Li3Ge in P-6m2 was studied in DFT (PBE), where its net magnetic moment equals 0.00 μB per atom. Within hybrid DFT (HSE06), rhombohedral TlBiTe2 in R-3m is found to have a theoretical least direct gap of 0.68 eV. rhombohedral Ti10Mo3Al7 in R-3m was studied in DFT (PBE), where its theoretical band gap equals 0.00 eV. orthorhombic CsTlHfO3 in Amm2 was studied in hybrid DFT (HSE06), where its theoretical band gap equals 3.50 eV. orthorhombic Mg6Pd in Cmcm was studied in DFT (PBE), where its bulk modulus equals 47 GPa. Within r²SCAN+rVV10, tetragonal CdAs2 in I4122 is found to have a bulk modulus of 48 GPa. Within DFT (PBE), orthorhombic YIrGa in Pnma is found to have a shear modulus of 33.2 GPa and a Young's modulus of 91 GPa. Within hybrid DFT (HSE06), monoclinic TlAuCl2 in C2/m is found to have a theoretical band gap of 3.65 eV. monoclinic AlSi2P5 in P21 (start: HSE06) was studied in G0W0 from HSE06, where its least direct gap by G0W0 from HSE06 equals 1.40 eV and its excess of the least direct gap over the band gap by G0W0 from HSE06 equals 1.03 eV. Within DFT (r2SCAN), cubic CaZrF6 in Fm-3m is found to have a density of 2.62 g/cm³, an energy above competing phases of 33 meV/atom and a cohesive energy of 5.74 eV/atom. monoclinic Na3Fe2SbO6 in C2/m was studied in r²SCAN+U, where its net magnetic moment equals 0.00 μB per atom. Within vdW-DF-cx, monoclinic NbSe2F2 in C2/m is found to have a net magnetic moment of 0.00 μB per atom. Within DFT (r2SCAN), cubic BeIn2S4 in Fd-3m is found to have a volume of 19.8 Å³ per atom. P-AuBr was studied in r²SCAN+rVV10, where its net magnetic moment equals 0.00 μB per atom. Within r²SCANh, TlInS2-II is found to have a theoretical least direct gap of 2.12 eV, a density of 6.60 g/cm³ and an energy above competing phases of -15 meV/atom. Experimentally, TlInS2 (layered, C2/c) has a smallest direct gap of 2.58 eV (10 K, absorption and reflection spectroscopy). tetragonal BaBeZnAs2 in P4/nmm was studied in hybrid DFT (HSE06), where its theoretical least direct gap equals 0.65 eV. LaRhTe in P63/mmc was studied in DFT (r2SCAN), where its net magnetic moment equals 0.00 μB per atom. trigonal Ti2TaS6 in P-31m was studied in r²SCAN+rVV10, where its net magnetic moment equals 0.00 μB per atom. Bi4Te3Se3 in R-3m was studied in hybrid DFT (HSE06), where its theoretical band gap equals 0.98 eV. LaCu3Fe4O12 in C2/m was studied in hybrid DFT (HSE06), where its theoretical least direct gap equals 0.27 eV and its density equals 6.19 g/cm³. Within DFT (r2SCAN), hexagonal Ta2Fe3Co in P63/mmc is found to have a largest atomic moment of 2.48 μB, a magnetisation of 1.19 T and a size of the spin polarisation at Fermi level of 3 %. Within DFT (r2SCAN), orthorhombic Cr2Ir3B4 in Cmmm is found to have a formation energy of -0.28 eV per atom. Within DFT (r2SCAN), orthorhombic FePO4 in C222 is found to have a density of 1.66 g/cm³, an energy above competing phases of 41 meV/atom and a cohesive energy of 5.31 eV/atom. Measurements on FePO4 (α, P3121) find a density of 3.05 g/cm³ (298 K, average of five determinations, crystal structure). Within DFT (r2SCAN), Hf6OsGa2 in P-62m is found to have a net magnetic moment of 0.00 μB per atom. Within DFT (r2SCAN), tetragonal ThMgGa in I4/mmm is found to have a volume of 24.4 Å³ per atom. Within DFT (PBE), rhombohedral Pb2ScTaO6 is found to have a net magnetic moment of 0.00 μB per atom. Within r²SCAN+U, tetragonal MnMo2O4 in I41/amd is found to have a largest atomic moment of 4.09 μB and a magnetisation of 0.00 T. Within DFT (r2SCAN), PaCo2Be2 in I4/mmm is found to have a formation energy of -0.18 eV per atom. Within DFT (r2SCAN), rhombohedral LiIrF6 in R-3 is found to have a density of 5.29 g/cm³, an energy above competing phases of -29 meV/atom and a cohesive energy of 3.84 eV/atom. Li2SrThO4 in Pmc21 was studied in DFT (r2SCAN), where its formation energy equals -2.99 eV per atom. Within DFT (r2SCAN), CsBaBiThO6 in F-43m is found to have a density of 7.81 g/cm³, an energy above competing phases of 33 meV/atom and a cohesive energy of 5.28 eV/atom. Within DFT (r2SCAN), orthorhombic KZnMnF6 in Fddd is found to have a largest atomic moment of 3.30 μB, a magnetisation of 0.38 T, a size of the spin polarisation at Fermi level of 100 % and a lead of parallel spins over the best other order of 26 meV per magnetic atom.